First-principles data

At the MACE-MPA-0 (machine-learned potential) level, orthorhombic In2Al2PAs2Sb (Pmm2, orthorhombic) shows a cell volume per atom of 26.9 A^3/atom.
At the MACE-MPA-0+D3(BJ) (machine-learned potential) level, ZnCdBi4O12 (Pm) shows a cell volume per atom of 14.1 A^3/atom.
At the GGA-PBE level, trigonal In9MgLa2 (P-3m1, trigonal) shows a cell volume per atom of 27.0 A^3/atom.
At the SevenNet-l3i5 (machine-learned potential) level, tetragonal ZnPbPF (P4/nmm, tetragonal) shows a cell volume per atom of 18.2 A^3/atom.
At the SevenNet-0 (machine-learned potential) level, tetragonal NbTiZr2Ba4O12 (I4/mmm, tetragonal) shows a cell volume per atom of 14.6 A^3/atom.
According to GGA-PBE, orthorhombic Al2GaAs3 (Imm2, orthorhombic) has a cell volume per atom of 23.6 A^3/atom.
According to GFN1-xTB (tight binding), tetragonal GeSi2 (I-4m2, tetragonal) has a cell volume per atom of 22.7 A^3/atom.
According to GGA-PBE, orthorhombic NiPtSi2 (Pmc2_1, orthorhombic) has a cell volume per atom of 13.8 A^3/atom.
At the GGA-PBEsol level, cubic WMo3 (Fm-3m, cubic) shows a cell volume per atom of 15.4 A^3/atom.
At the DFT-LDA level, trigonal Sn2ZnNi (P-3m1, trigonal) shows a cell volume per atom of 18.1 A^3/atom.
At the PET-MAD-S 1.6 (machine-learned potential) level, monoclinic Ga2InAlSbAs3 (Pm, monoclinic) shows a cell volume per atom of 25.7 A^3/atom.
According to PET-MAD-S 1.6 (machine-learned potential), Ba3SrSi4N8 (Cm) has a cell volume per atom of 14.9 A^3/atom.
At the GGA-PBEsol level, orthorhombic chromium tetraboride (CrB4) (Immm, orthorhombic) shows a cell volume per atom of 7.3 A^3/atom. In the lab, it shows a volume of 7.48 Å³/atom (293 K, diffraction).
At the PET-MAD-S 1.6 (machine-learned potential) level, orthorhombic V2TiC3 (Immm, orthorhombic) shows a cell volume per atom of 9.3 A^3/atom.
At the MACE-MPA-0 (machine-learned potential) level, Li2AgAu5 (C222) shows a cell volume per atom of 17.1 A^3/atom.
At the r²SCAN level, monoclinic lanthanum yttriate (LaYO3) (C2/m, monoclinic) shows a cell volume per atom of 14.9 A^3/atom.